First-principles data

In experiments on Cs2Se (phase not stated), the density is 4.39 g/cm³ (pycnometric). According to PBE, Cs2Se (Pnma) has a density of 4.102 g/cm³, a mean distance to the nearest neighbour of 3.599 Å, a lattice constant a of 9.104 Å, a lattice constant b of 5.609 Å, a lattice constant c of 10.93 Å and a shortest distance from Cs to another atom of 3.572 Å.

In experiments on BN (hexagonal layered, P63/mmc) at ambient pressure, the C44 is 7.7 GPa (inelastic x-ray scattering). In experiments on BN (hexagonal, P63/mmc) at ambient pressure, the C33 is 32 GPa and the Poisson's ratio is 0.23. At the GFN1-xTB (tight binding) level, hexagonal BN (under 3 GPa pressure) shows an elastic constant C33 of 44.67 GPa, an elastic constant C44 of 3.46 GPa and a Poisson's ratio (Hill average) of 0.258.

At the r2SCAN level, Au₄NCl (#119) (under 8 GPa pressure) shows a change in volume of -6.629 %.

At the PBE+D3(BJ) level, CdI2-type MgI2 (P-3m1) (+3.38% shear strain between [1-100] and [11-20]) shows a lowest optical phonon at the zone centre (negative if imaginary) of 65.25 cm⁻¹, a mean electronic relative permittivity of 4.368 and a long-wavelength refractive index (mean over directions) of 2.090.

At the CHGNet 0.3.0 (machine-learned potential) level, BaSrTi2O6 (P4mm) (+3% biaxial strain in the (001) plane) shows an energy relative to the unstrained cell of 17.08 meV/atom and a mean in-plane stress, positive in tension of 6.909 GPa.

At the GW (G0W0@PBE) level, CdZn₃S₃Se (#160) (-1.5% [0001] uniaxial strain) shows a theoretical smallest direct gap of 2.377 eV.

At the LAK level, Co3Ni2Si10 (Immm) (-1.5% biaxial strain in the (001) plane) shows a density of states within about 0.4 eV of the Fermi level of 0.193 states/eV per atom.

At the PBEsol level, Nb₂Ti₂CN₃ (#65) shows a density of 6.896 g/cm³, a mean distance to the nearest neighbour of 2.137 Å, a lattice constant a of 6.103 Å, a lattice constant b of 8.659 Å, a lattice constant c of 3.058 Å and a mean distance from the Ti site to its 6 nearest neighbours of 2.162 Å.

According to r2SCAN, the nickel vanadium molybdenum oxide NiVMoO₇ (#2) has a largest spin moment on one atom of 1.800 μB.

At the PET-OMAD-S (machine-learned potential) level, Pt₃Cd₃Al₂ intermetallic (#25) (remark: without LO-TO splitting) shows a highest zone-center phonon of 298 cm-1.

When SnO2 (P42/mnm) is measured, the electron mass is 0.3 m_e (density-of-states). According to PBEsol+D3, pyrite-type SnO₂ has an electron effective mass of 0.09 m_e.

At the PBEsol level, the magnesium zinc selenide MgZnSe₂ (#156) shows a static dielectric constant of 8.7.

According to PBEsol, Al₂PSb (#160) has a volume of 24.5 Å³/atom.

At the PBE level, the scandium yttrium aluminum nitride ScYAlN₃ (#156) shows a hole mass (harmonic mean over directions) of 2.152 m_e.

According to LDA, the nickel oxide NiO (#31) (lattice fixed to that of SnO) has a magnetic moment of 0.00 μB/atom.

At the HSE06@PBE level, the lithium bismuth hafnium oxide LiBiHf₂O₆ (#146) shows a theoretical band gap of 4.26 eV.

At the r2SCAN level, the ruthenium cobalt silicide RuCo₂Si₆ (#71) (remark: doubtful: it includes the strain energy of another functional's geometry) shows a formation energy of -0.35 eV/atom.

In experiments on unstrained InGaO3 (P63/mmc), a = 3.31, c = 12.039 Å (database record of J. Inorg. Nucl. Chem. 30). According to PBEsol, hexagonal InGaO₃ (+1.5% [0001] uniaxial strain) has a lattice constant a of 3.314 Å, a lattice constant c of 12.24 Å, a density of 6.631 g/cm³, a mean distance to the nearest neighbour of 1.998 Å, a shortest distance from In to its first shell of neighbours of 2.195 Å and a longest distance from In to its first shell of neighbours of 2.195 Å.

At the HSE06 level, MnSbSe₂I (#12) (collinear AFM, moments changing sign from one (001) plane to the next) shows a theoretical smallest direct gap of 1.623 eV and a largest spin moment on one atom of 4.493 μB.

According to PBE, Al₄NAs₃ (#65) has a density of states within about 0.2 eV of the Fermi level of 0.347 states/eV per atom.

At the PBE level, Cr13CoP6 (P3m1) shows a formation energy of -0.34 eV/atom.

According to PBEsol, TaTi3Si4 (Pmmm) (+1.6% uniaxial strain along [100]) has a lattice constant a of 3.611 Å, a lattice constant b of 4.302 Å, a lattice constant c of 7.493 Å, a density of 6.231 g/cm³, a mean distance to the nearest neighbour of 2.594 Å and a shortest distance from Ti to its first shell of neighbours of 2.576 Å.

At the PBE level, the yttrium scandium aluminum nitride YSc₂Al₂N₅ (#160) shows a theoretical band gap of 0.36 eV.

According to PBEsol+D3(BJ), In2GaP3 (P3m1) has a theoretical band gap of 0.37 eV.